DFT results

Task: estimate the PBE result for the (11-20) surface of hexagonal WSiC2 in P6_3mc, no. 186 (d_slab = 7.8 Å).
Answer: surface energy 1.9 J/m²

Task: estimate the HSE06@PBE result for a neutral O vacancy (site 1 of 6) in HfZr3O8 in Pmm2 (24-atom cell).
Answer: theoretical widest gap near the Fermi level 3.569 eV and theoretical gap between filled and empty levels 1.978 eV

Q: What does PBEsol give for HfZr2N3 in I4/mmm?
A: The density of states within about 0.4 eV of the Fermi level is 0.296 states/eV per atom.

Task: estimate the PBEsol result for a neutral copper-on-aluminum antisite defect (Cu_Al) in chalcopyrite copper aluminum selenide (32-atom simulation cell).
Answer: net spin moment of the cell 0.013 μB and largest spin moment on one atom 0.001 μB

Q: What does PBEsol give for a two-dimensional crystal of PbO (plumbous oxide)?
A: The ionization potential is 4.8 eV.

Q: What does WC give for trigonal GaBAs2 in P3m1, no. 156?
A: The density of states within about 0.4 eV of the Fermi level is 0.079 states/eV per atom.

Q: What does PBEsol give for the (010) surface of TiSiN2O in Cc (11.6 Å film)?
A: The surface energy is 1.6 J/m².

Task: estimate the LDA result for NbSiC2 in P63mc.
Answer: density of states within about 0.2 eV of the Fermi level 0.423 states/eV per atom, shear modulus (Hill average) 95.28 GPa, Young's modulus (Hill average) 248.6 GPa, elastic constant C11 385.9 GPa, elastic constant C12 124.7 GPa and elastic constant C13 134.0 GPa

Q: What does HSE06@PBE give for a two-dimensional crystal of monoclinic In2Ga2S3Te in Cm, no. 8 (2L)?
A: The theoretical smallest direct gap is 1.744 eV.

Task: estimate the PBEsol result for oxygen on the nitrogen site (O_N) in rock salt zirconium(III) nitride (1/27 substitution).
Answer: substitution energy -1.3 eV

Task: estimate the PBEsol result for 1T-titanium(IV) selenide.
Answer: density of states within about 0.2 eV of the Fermi level 0.320 states/eV per atom and mean Fermi velocity 4.283 10⁵ m/s

Experiment gives undoped CaTe (Fm-3m) an optical gap of 4.1 eV.
Task: estimate the WC result for a neutral vacant calcium site (Va_Ca) in rock salt calcium monotelluride in Fm-3m, no. 225 (32-atom simulation cell).
Answer: theoretical widest gap near the Fermi level 1.532 eV and theoretical gap between filled and empty levels 0.000 eV

Q: What does HSE03 give for the (010) surface of orthorhombic In2GaAs2Sb in Imm2, no. 44 (d_slab = 13.1 Å)?
A: The theoretical smallest direct gap is 0.879 eV.

Q: What does LDA give for monoclinic InAl2N3 in Cm, no. 8?
A: The lattice constant a is 11.90 Å, the lattice constant b is 3.210 Å, the lattice constant c is 7.612 Å, the density is 4.980 g/cm³, the mean distance to the nearest neighbour is 1.919 Å and the β of the conventional cell is 104.8 °.

Q: What does PBEsol give for monoclinic Mn2Fe2Co in C2/m, no. 12?
A: The shortest distance between two atoms is 2.382 Å.

Task: estimate the PET-MAD-S 1.6 (machine-learned potential) result for tetragonal K2AlF5 (dipotassium pentafluoroaluminate) in P4/mmm, no. 123.
Answer: bulk modulus 36 GPa

Task: estimate the PBE result for a neutral vacant titanium site (Va_Ti) (next to 2 Ge, 4 Si and 6 Ti) in monoclinic WTi3Si3Ge in Pm, no. 6 (32-atom cell, μi = μi(pure element)).
Answer: formation energy 2.6 eV

Task: estimate the PBE+D2 result for the (100) surface of monoclinic InAl6 in C2/m, no. 12 (d_slab = 14.2 Å) (remark: doubtful: it includes the strain energy of another functional's geometry).
Answer: surface energy 1.1 J/m²

Q: What does MACE-MPA-0 (machine-learned potential) give for rhombohedral Ti7CN6 in R-3m, no. 166?
A: The elastic constant C44 is 199.3 GPa and the Poisson's ratio (Hill average) is 0.221.

Task: estimate the optB88-vdW result for monoclinic CoNiAl2 in P2_1, no. 4.
Answer: theoretical band gap 0.0 eV

Task: estimate the PBEsol result for the (110) surface of tetragonal MoB (molybdenum monoboride) in I4_1/amd, no. 141 (d_slab = 4.4 Å).
Answer: mean distance to the nearest neighbour 2.017 Å, distance between the film's outermost nuclei 2.680 Å and shortest distance between two atoms 1.768 Å

Task: estimate the LDA result for chlorine on the sulfur site (Cl_S) (next to 3 Zr) in trigonal ZrPtS2Se2 in P3m1, no. 156 (1/8 substitution).
Answer: density of states within about 0.4 eV of the Fermi level 0.208 states/eV per atom

Task: estimate the MACE-MPA-0 (machine-learned potential) result for the (001) surface of monoclinic FeCrSi2 in P2_1, no. 4 (d_slab = 4.5 Å).
Answer: surface energy 1.9 J/m²

Q: What does PBEsol give for tetragonal Zn2SO in P4/mmm, no. 123 (remark: doubtful: the cell and its end members may not have kept one structure)?
A: The energy of mixing from ZnO and ZnS in the Fm-3m structure is 219.2 meV/atom.

Q: What does PET-OMat-S (machine-learned potential) give for monoclinic FeNiB2 in P2_1/m, no. 11?
A: The volume is 8 Å³ per atom.

Q: What does r2SCAN give for trigonal ScGe2SbSe5 in P3m1, no. 156?
A: The hole mass (harmonic mean over directions) is 0.458 m_e.

Task: estimate the PBEsol result for rhombohedral HfZrCN in R3m, no. 160.
Answer: density of states within about 0.4 eV of the Fermi level 0.255 states/eV per atom

Task: estimate the PET-OMat-S (machine-learned potential) result for Sb substituting for Cd in MgCdSn2P4 in I-4 (1 in 4).
Answer: substitution energy 1.8 eV

Task: estimate the LDA result for monoclinic VRu2IrO8 in Pm, no. 6.
Answer: mean distance from Ru to its 6 nearest neighbours 1.944 Å and mean distance from V to its 6 nearest neighbours 1.910 Å

Task: estimate the LDA result for arsenic on the tin site (As_Sn) (next to 1 Si and 3 Sn) in monoclinic SnSi2 in C2/m, no. 12 (8.33% As substitution).
Answer: density of states within about 0.4 eV of the Fermi level 0.170 states/eV per atom

Task: estimate the rVV10 result for a sheet of 3R-MoS2 in R3m (1 layer).
Answer: mean distance to the nearest neighbour 2.435 Å, height between the outermost atoms 3.155 Å and lattice constant a 3.211 Å

Q: What does PBEsol give for a neutral Tl vacancy in a sheet of Tl2O (36-atom cell) (remark: doubtful)?
A: The net spin moment of the cell is 0.000 μB and the largest spin moment on one atom is 0.000 μB.